Simulation summary

When Mg0.5Zn0.5O (alloy, P63mc) is measured, the band gap is 4.5 eV (film). With PBE+D3(BJ), we obtain for ordered Mg₀.₅Zn₀.₅O (R3̄m, no. 166) (-1.5% (0001) biaxial strain) a calculated smallest direct gap of 3.052 eV.

Calculations on ordered PbS₀.₈₇₅Se₀.₁₂₅ (P2/m, no. 10) (+0.75% (001) biaxial strain) with r²SCAN yield a calculated smallest direct gap of 0.617 eV.

Calculations on Pb₂TiSnO₆ (P4mm, no. 99) (-3.6% uniaxial deformation along [001]) with LDA yield a calculated smallest direct gap of 2.503 eV.

Calculations on Rb₄HgP₂ (R3̄m, no. 166) (fixed K₄HgP₂ cell) with LDA yield a calculated smallest direct gap of 1.067 eV.

Calculations on ScTaO4 (P21) (on the lattice of YTaO4) with PBE yield a calculated smallest direct gap of 3.420 eV.

Calculations on Cs3BrI2 (C2/m) (at 1.5 GPa) with PBE0@PBE yield a calculated smallest direct gap of 5.777 eV.

With PBE+D3, we obtain for Ge2CO2 (I-4m2) (-2% biaxial strain in the (001) plane) a calculated smallest direct gap of 1.569 eV.

Calculations on a free-standing 2D crystal of W₂MoTe₂SSe₃ (in-plane strain: -1.5%, biaxial) with PBEsol yield a calculated smallest direct gap of 1.462 eV.

With PBEsol, we obtain for YAlIn₂N₄ (Pmm2, no. 25) (fixed YSc₂AlN₄ cell) a calculated smallest direct gap of 0.785 eV.

Calculations on Hg₄Zn₄S₇Se (P3m1, no. 156) (-4.5% uniaxial deformation along [0001]) with HSE06 yield a calculated smallest direct gap of 1.217 eV.

With r²SCAN, we obtain for LaPb₂NbO₆ (Amm2, no. 38) a calculated smallest direct gap of 3.196 eV.

Calculations on Mg2SnGeO6 (R3) with r²SCAN yield a calculated smallest direct gap of 4.266 eV.

In the lab, unstrained MgTe (β, wurtzite, P63mc) shows a band gap of 3.49 eV (direct). With GW (G0W0@PBE), we obtain for wurtzite magnesium telluride (+0.8% (112̄0) biaxial strain) a calculated smallest direct gap of 3.473 eV.

Calculations on TaNbO₅ (P2/m, no. 10) (strained +0.75% in shear between [001] and [010]) with HSE06@PBE yield a calculated smallest direct gap of 3.836 eV.

With HSE06@PBE, we obtain for NaBeAs (P6₃/mmc, no. 194) a calculated smallest direct gap of 2.037 eV.

Calculations on MgZnSi₂N₄ (P2₁, no. 4) with PBE0@PBE yield a calculated smallest direct gap of 6.230 eV.

With PBE+D3(BJ), we obtain for ordered Ga₀.₅Al₀.₅Sb (P3m1, no. 156) a calculated smallest direct gap of 0.196 eV.

Calculations on MgI2 (R-3m) (+3% biaxial strain in the (0001) plane, other dimensions held) with r2SCAN+rVV10 yield a calculated smallest direct gap of 4.062 eV.

Experiment gives unstrained GaAs (sphalerite, F-43m) a band gap of 1.42 eV (298 K). With HSE06@PBE, we obtain for wurtzite GaAs (P63mc) (+1.5% uniaxial strain along [0001], other dimensions held) a calculated smallest direct gap of 0.918 eV.

Calculations on ordered In₀.₃₇₅Al₀.₆₂₅As (Cm, no. 8) with r²SCAN yield a calculated smallest direct gap of 1.478 eV.

In the lab, MgSe (zinc blende, F-43m) shows a band gap of 4.05 eV (300 K). Calculations on rock-salt magnesium selenide (Fm3̄m, no. 225) with HSE06@PBE yield a calculated smallest direct gap of 3.608 eV.

With HSE06@PBE, we obtain for ZrHfO4 (P4/mmm) (at 10 GPa) a calculated smallest direct gap of 5.433 eV.

Measurements on unstrained HfO2 (phase not stated) find a smallest direct gap of 5.9 eV. With PBE0@PBE, we obtain for anatase HfO2 (I41/amd) (-3% biaxial strain in the (001) plane, other dimensions held) a calculated smallest direct gap of 7.538 eV.

Calculations on Ge₂Si (P3m1, no. 156) with HSE06 yield a calculated smallest direct gap of 0.678 eV.

Calculations on Na₃Cl₂Br (P6̄m2, no. 187) (-3% (0001) biaxial strain) with HSE06+D3(BJ) yield a calculated smallest direct gap of 5.155 eV.

Calculations on Li₅TaO₅ (C2/m, no. 12) with GW (G0W0@PBE) yield a calculated smallest direct gap of 5.936 eV.

Calculations on a free-standing 2D crystal of magnesium dichloride (fixed MgBr₂ cell) with HSE06@PBE yield a calculated smallest direct gap of 7.093 eV.

Calculations on ordered AlP₀.₅As₀.₅ (P4̄m2, no. 115) with HSE06@PBE yield a calculated smallest direct gap of 2.146 eV.

With r²SCAN, we obtain for ordered Sn₀.₂₅Si₀.₇₅ (P4̄m2, no. 115) a calculated smallest direct gap of 0.685 eV.

Calculations on ordered Sn₀.₅Si₀.₅O₂ (P2₁, no. 4) with HSE06@PBE yield a calculated smallest direct gap of 4.361 eV.

With GW (G0W0@PBE), we obtain for cubic perovskite potassium trifluorozincate (-2.4% uniaxial deformation along [001]) a calculated smallest direct gap of 8.519 eV.

With PBE, we obtain for a free-standing 2D crystal of Hf₂PtSnS₈ a calculated smallest direct gap of 1.397 eV.